Calculated properties

MACE-MPA-0 (machine-learned potential) run on Sn2C3Si3 (space group P3m1) finished: polycrystalline shear modulus in the Voigt-Reuss-Hill approximation = 25.37 GPa, VRH Young's modulus = 66.89 GPa, elastic modulus C11 = 207.6 GPa, elastic modulus C12 = 80.87 GPa, elastic modulus C13 = 3.60 GPa, elastic modulus C33 = 70.86 GPa
DFT (r2SCAN) run on pyrite-type platinum diphosphide (space group Pa-3) finished: polycrystalline shear modulus in the Voigt-Reuss-Hill approximation = 132.0 GPa, VRH Young's modulus = 322.4 GPa, elastic modulus C11 = 438.4 GPa, elastic modulus C12 = 70.37 GPa, elastic modulus C44 = 105.4 GPa
PET-OMat-S (machine-learned potential) run on Sc2AlN3 (space group C2/m) finished: polycrystalline shear modulus in the Voigt-Reuss-Hill approximation = 139.8 GPa, VRH Young's modulus = 342.3 GPa, ν_VRH = 0.224, aggregate compressional wave velocity V_P = 9.711 km s⁻¹, transverse sound velocity v_t of the polycrystalline aggregate = 5.791 km s⁻¹, θ_D^el = 870.2 K
DFT (PBE) run on RuGe (space group Pm-3m) finished: polycrystalline shear modulus in the Voigt-Reuss-Hill approximation = 68.53 GPa, VRH Young's modulus = 185.6 GPa, elastic modulus C11 = 391.5 GPa, elastic modulus C12 = 122.5 GPa, elastic modulus C44 = 42.08 GPa, ν_VRH = 0.354
SevenNet-0 (machine-learned potential) run on MgCo3O4 (space group Cm) finished: polycrystalline shear modulus in the Voigt-Reuss-Hill approximation = 24.79 GPa, VRH Young's modulus = 69.25 GPa, ν_VRH = 0.397, aggregate compressional wave velocity V_P = 5.685 km s⁻¹, transverse sound velocity v_t of the polycrystalline aggregate = 2.354 km s⁻¹, θ_D^el = 343.5 K
PET-MAD-S 1.6 (machine-learned potential) run on ScZn2Te3H (space group P-6m2) finished: polycrystalline shear modulus in the Voigt-Reuss-Hill approximation = 23.11 GPa, VRH Young's modulus = 61.78 GPa, elastic modulus C11 = 93.62 GPa, elastic modulus C12 = 49.13 GPa, elastic modulus C13 = 39.94 GPa, elastic modulus C33 = 125.5 GPa
MACE-MPA-0 (machine-learned potential) run on LiAg3Rh2O6 (space group C2/m) finished: polycrystalline shear modulus in the Voigt-Reuss-Hill approximation = 36.97 GPa, VRH Young's modulus = 97.80 GPa, ν_VRH = 0.323, aggregate compressional wave velocity V_P = 4.557 km s⁻¹, transverse sound velocity v_t of the polycrystalline aggregate = 2.332 km s⁻¹, θ_D^el = 331.9 K
MACE-MPA-0 (machine-learned potential) run on ordered MgS0.25Se0.5Te0.25 (space group P3m1) finished: polycrystalline shear modulus in the Voigt-Reuss-Hill approximation = 15.76 GPa, VRH Young's modulus = 42.42 GPa, elastic modulus C11 = 69.19 GPa, elastic modulus C12 = 38.25 GPa, elastic modulus C13 = 32.06 GPa, elastic modulus C33 = 69.14 GPa
PET-OMAD-S (machine-learned potential) run on bcc antimony finished: polycrystalline shear modulus in the Voigt-Reuss-Hill approximation = 15.27 GPa, VRH Young's modulus = 42.64 GPa, elastic modulus C11 = 86.22 GPa, elastic modulus C12 = 59.61 GPa, elastic modulus C44 = 16.74 GPa, ν_VRH = 0.396; vs lab value: Sb (A7, R-3m): shear modulus = 20.7 GPa; Sb (R-3m): Young's modulus = 77.47 GPa, Poisson's ratio = 0.33 (293 K)
EAM (force field) run on L12 MgAg3 finished: polycrystalline shear modulus in the Voigt-Reuss-Hill approximation = 21.10 GPa, VRH Young's modulus = 58.44 GPa, elastic modulus C11 = 96.69 GPa, elastic modulus C12 = 78.32 GPa, elastic modulus C44 = 36.45 GPa, ν_VRH = 0.385
PET-OMat-S (machine-learned potential) run on Be12Hf (space group I4/mmm) finished: polycrystalline shear modulus in the Voigt-Reuss-Hill approximation = 130.2 GPa, VRH Young's modulus = 287.7 GPa, elastic modulus C11 = 350.0 GPa, elastic modulus C12 = -11.98 GPa, elastic modulus C13 = 40.73 GPa, elastic modulus C33 = 254.5 GPa
PET-MAD-S 1.6 (machine-learned potential) run on ordered ZnS0.2Se0.4Te0.4 (space group R3m) finished: polycrystalline shear modulus in the Voigt-Reuss-Hill approximation = 27.92 GPa, VRH Young's modulus = 71.92 GPa, elastic modulus C11 = 98.36 GPa, elastic modulus C12 = 36.81 GPa, elastic modulus C13 = 32.57 GPa, elastic modulus C33 = 108.5 GPa
PBEsol+D3(BJ) run on zinc blende gallium antimonide finished: polycrystalline shear modulus in the Voigt-Reuss-Hill approximation = 32.37 GPa, VRH Young's modulus = 81.41 GPa, elastic modulus C11 = 85.67 GPa, elastic modulus C12 = 41.12 GPa, elastic modulus C44 = 41.59 GPa; vs lab value: shear modulus = 34.2 GPa (isotropic average of measured elastic constants), Young's modulus = 76 GPa (cubic, 298 K), C11 = 88.39 GPa (single crystal, 298 K), C12 = 40.3 GPa (at 298 K, from ultrasonic wave velocities), C44 = 43.3 GPa (zincblende, single crystal)
r²SCAN+rVV10 run on ordered In0.75Ga0.25P (space group P-43m) finished: polycrystalline shear modulus in the Voigt-Reuss-Hill approximation = 39.18 GPa, VRH Young's modulus = 100.1 GPa, elastic modulus C11 = 110.1 GPa, elastic modulus C12 = 57.39 GPa, elastic modulus C44 = 51.10 GPa
PET-OMat-S (machine-learned potential) run on In5P3As2 (space group R3m) finished: polycrystalline shear modulus in the Voigt-Reuss-Hill approximation = 29.03 GPa, VRH Young's modulus = 73.70 GPa, elastic modulus C11 = 97.89 GPa, elastic modulus C12 = 33.88 GPa, elastic modulus C13 = 27.58 GPa, elastic modulus C33 = 105.3 GPa
PET-OMat-S (machine-learned potential) run on Al6N5P (space group P3m1) finished: polycrystalline shear modulus in the Voigt-Reuss-Hill approximation = 90.36 GPa, VRH Young's modulus = 226.6 GPa, elastic modulus C11 = 263.8 GPa, elastic modulus C12 = 81.79 GPa, elastic modulus C13 = 96.10 GPa, elastic modulus C33 = 311.4 GPa